When Zn2HfSnO6 (R3) (+3% shear strain between [0001] and [11-20]) is calculated with PBE, the average nearest-neighbor distance is 2.003 angstrom, the shortest Sn–X distance (X in the first shell) is 2.064 angstrom and the longest Sn–X distance (X = first-shell neighbor) is 2.133 angstrom.

When Hf2Ti2CN3 (Cm) is calculated with PBE, the mean density of states in a window of roughly ±0.2 eV centred on EF is 0.365 states/eV per atom.

When In4PBiSb2 (Pmm2) is calculated with PBEsol, the calculated density is 5.955 g cm⁻³, the average nearest-neighbor distance is 2.748 angstrom, the unit-cell parameter a is 4.525 angstrom, the lattice constant b is 4.526 angstrom, the unit cell dimension c is 12.84 angstrom and the ⟨dNN⟩ (Bi site, 4-fold coordination) is 2.863 angstrom.

When orthorhombic MgZnSSe (Pmm2, no. 25) (uniaxial strain ∥ [001]: +2%) is calculated with PBE, the average volume per atom is 23.5 Å^3/atom.

When tetragonal ScGaN2 (P-4m2, no. 115) (uniaxial strain ∥ [100]: +1.5%) is calculated with LDA, the calculated E_gap is 2.05 eV.

When trigonal Ge2InGaTe5 (P3m1, no. 156) (ε_biax = +1% in the (0001) plane) is calculated with LDA (remark: doubtful: the k-mesh, or the interpolation on it, may be too coarse), the mean density of states in a window of roughly ±0.2 eV centred on EF is 0.358 states/eV per atom.

We ran PBEsol on rock-salt LiCl (Fm-3m) (+4.5% biaxial strain in the (110) plane) (remark: without LO-TO splitting) and found that its ω_max(Γ) is 188 1/cm. In experiments on LiCl (Fm-3m), the highest zone-centre phonon is 201 cm⁻¹ (film, far-infrared transmission).

We ran PBE0@PBE on monoclinic Pb3CdSe4 (C2/m, no. 12) and found that its calculated E_gap is 1.78 eV.

We ran r2SCAN on monoclinic InAlGa2As2Bi2 (Pm, no. 6) (remark: doubtful: it includes the strain energy of another functional's geometry) and found that its heat of formation is -0.20 eV/atom.

We ran PBEsol on trigonal MgCd5S6 (P3m1, no. 156) and found that its average volume per atom is 24.4 Å^3/atom.

We ran PBEsol on orthorhombic AuScZr2O6 (Pmm2, no. 25) and found that its hole effective mass mh* harmonically averaged over directions is 1.764 mₑ.

When monoclinic AlAg (C2/m, no. 12) (ε_biax = +1% in the (100) plane) is calculated with PET-MAD-S 1.6 (machine-learned potential), the average volume per atom is 16.5 Å^3/atom. In the lab, unstrained AlAg (R-3m) shows a volume of 17.18 Å³/atom (diffraction).